Computed values

Mg2SbBr [R3m] by PBE+D3(BJ) (remark: without LO-TO splitting) -> highest phonon wavenumber at q = 0 (without LO–TO splitting) 297 cm-1
Zr10AlCd6Sn [P-31m] by vdW-DF-cx -> density of states within about 0.4 eV of the Fermi energy 1.123 states/eV per atom
MnSeO4 (manganese selenate) [Cmcm], spin-polarized, FM by PBE -> V/N 13.8 A^3/atom [experimental value: MnSeO4 (Pnma): volume = 13.39 Å³/atom (diffraction)]
2H delafossite copper aluminum oxide by PBEsol (remark: without LO-TO splitting) -> highest phonon wavenumber at q = 0 (without LO–TO splitting) 838 cm-1 [experimental value: CuAlO2 (delafossite 3R, R-3m): highest zone-centre phonon = 773 cm⁻¹ (powder, 300 K, Raman spectroscopy)]
Na6AsBi [P-6m2] by PET-MAD-S 1.6 (machine-learned potential) -> C44 6.63 GPa, Poisson's ratio from the Hill-averaged bulk and shear moduli 0.289, polycrystalline longitudinal sound velocity 3.260 km s⁻¹, aggregate shear-wave velocity VS 1.775 km s⁻¹, Debye temperature derived from elastic moduli 194.7 K
PbSnO2, 2D form by WC -> orientationally averaged effective hole mass (harmonic average) 2.761 m_0
RbCuTe [P4/nmm], +0.5% biaxial strain in the (001) plane by PBE -> lowest optical-branch frequency at the BZ center (negative for an imaginary mode) -25.50 cm-1
LaCa [P4/mmm] by PBEsol (remark: without LO-TO splitting) -> highest phonon wavenumber at q = 0 (without LO–TO splitting) 152 cm-1
ordered AlIn0.5Ga0.5O3 [R3], +1.6% uniaxial deformation along [11-20], cell otherwise fixed by PBEsol -> mean nearest-neighbour (NN) spacing 1.919 Å, smallest first-neighbour distance of indium 2.080 Å, maximum first-shell bond length around indium 2.309 Å
PtNiSi2 [Pmn2_1] by WC -> density of states within about 0.2 eV of the Fermi energy 0.289 states/eV per atom
SiO2 [P6222], +1% uniaxial strain along [1-100] by AM05 -> calculated energy band gap 5.68 eV [experimental value: unstrained SiO2 (hexagonal, P3121): band gap = 8.9 eV (direct)]
CsBiTi2O6 [P4/mmm] by MACE-MPA-0 (machine-learned potential) -> lowest optical-branch frequency at the BZ center (negative for an imaginary mode) -220.5 cm-1